Crystal  Space group  Method  Remark  Formation energy [eV per atom]  measured
ThCoAl4  Cmcm  AM05  doubtful: it includes the strain energy of another functional's geometry  -0.49  -
Ba3HfTi2O9  P4mm  SevenNet-l3i5+D3(BJ) (machine-learned potential)  doubtful  -3.27  -
copper antimony disulfide  Pmn2_1  PBE+D3(BJ)  -  -0.26  CuSbS2 (Pnma): formation enthalpy -119 kJ/mol (298 K, EMF)
L12 Pt3Ga  Pm-3m  PET-MAD-S 1.6 (machine-learned potential)  -  -0.47  formation enthalpy -165 kJ/mol (powder, direct synthesis calorimetry at 1373 K)